DFT results

r2SCAN+rVV10 gives Cs2ThSe3 in C2/m a volumetric mass density of 5.43 g/cm³, an energy relative to competing phases of -53 meV/atom and a crystal binding energy relative to isolated atoms of 4.49 eV per atom.
DFT (r2SCAN) gives orthorhombic CaCoGe in No. 62 a volumetric mass density of 5.17 g/cm³, a crystal binding energy relative to isolated atoms of 3.90 eV per atom and a Fermi-level density of states of 0.518 per eV per atom.
r2SCAN+rVV10 predicts that orthorhombic CsAl3F10 in No. 71 has an atomic volume of 12.9 Å³ per atom.
DFT-PBE gives U4Al2C3 in P4/mmm a maximum on-site magnetic moment of 2.21 Bohr magnetons, a saturation magnetisation μ_0M_s of 0.00 T, a Fermi-level spin polarization magnitude of 0.0 % and an E(lowest non-FM order) − E(FM) of -4 meV per magnetic atom.
DD-r2SCANH with spin-orbit coupling gives hexagonal NaLaS2 in No. 194 a computed band-gap energy of 3.81 eV.
r2SCAN0 gives cubic KTl2YCl6 in No. 225 a magnetic moment of 0.00 μB/atom.
hybrid DFT (HSE06) predicts that monoclinic SrCaMg2Si2 in No. 11 has a computed smallest direct band-gap energy Eg,dir of 0.33 eV.
r2SCAN+rVV10 predicts that tetragonal SrYCuCoO5 in No. 99 has a volumetric mass density of 5.84 g/cm³, an energy relative to competing phases of 30 meV/atom and a crystal binding energy relative to isolated atoms of 5.64 eV per atom.
DFT (r2SCAN) predicts that cubic ScIrF6 in No. 225 has a volumetric mass density of 4.55 g/cm³, an energy relative to competing phases of 41 meV/atom and a crystal binding energy relative to isolated atoms of 4.91 eV per atom.
r2SCAN+rVV10 predicts that monoclinic ZnBe3ReN5 in No. 4 has an atomic volume of 9.7 Å³ per atom.
DFT (r2SCAN) predicts that monoclinic Cs2FeH5 in No. 12 has a computed band-gap energy of 1.18 eV.
In the lab, MgAg (Pm-3m) shows a volume of 18.16 Å³/atom (diffraction). DFT (r2SCAN) predicts that B2 MgAg in No. 221 has an atomic volume of 18.0 Å³ per atom.
DFT (r2SCAN) gives PbLaO2Cl in Cmcm an optical dielectric constant calculated with r2SCAN of 4.65.
DD-RSH-CAM with spin-orbit coupling predicts that CsCaCl3 in R-3c has a computed band-gap energy of 8.95 eV.
DFT (r2SCAN) gives hexagonal NaNbS2 in No. 194 a volumetric mass density of 4.20 g/cm³, an energy relative to competing phases of 6 meV/atom and a crystal binding energy relative to isolated atoms of 4.78 eV per atom.
DFT (r2SCAN) gives orthorhombic LuPdGe in No. 44 a magnetic moment of 0.00 μB/atom.
r2SCAN+rVV10 gives monoclinic AgTaCl7 in No. 11 a volumetric mass density of 3.58 g/cm³, an energy relative to competing phases of 28 meV/atom and a crystal binding energy relative to isolated atoms of 3.56 eV per atom.
DFT (r2SCAN) gives monoclinic ReTcO4 in No. 13 a bulk modulus B0 of 274 GPa.
r2SCAN+U+rVV10 predicts that monoclinic RbFeCl4 in No. 4 has a magnetic moment of 0.00 μB/atom.
hybrid DFT (HSE06) predicts that cubic ordered RbI0.5Cl0.5 in No. 225 has a computed smallest direct band-gap energy Eg,dir of 5.53 eV.
r2SCAN+rVV10 gives hexagonal Zr2Te3I in No. 186 a volumetric mass density of 6.15 g/cm³, a crystal binding energy relative to isolated atoms of 4.53 eV per atom and a Fermi-level density of states of 0.26 per eV per atom.
r2SCAN+rVV10 predicts that triclinic Os3C4O4Br8 in No. 2 has a formation energy of -0.57 eV per atom.
r2SCAN+U predicts that orthorhombic Fe2V3O8 in No. 36 has a formation energy of -2.17 eV per atom.
RPBE predicts that monoclinic La(OH)3·5H2O in No. 8 (compare: mixture) has a RPBE equilibrium volume of 10.82 Å³ per atom and a RPBE formation energy of -1.199 eV per atom.